Computed values

| Crystal | Functional | Reuss bulk modulus at 300 K by r2SCAN+U [GPa] | experiment |
|---|---|---|---|
| LT-LiCoO2 | r2SCAN+U, Reuss's bound at 300 K | 166.2 | LiCoO2 (layered rhombohedral (O3), R-3m): bulk modulus = 141 GPa (powder, 300 K, high-pressure synchrotron XRD) |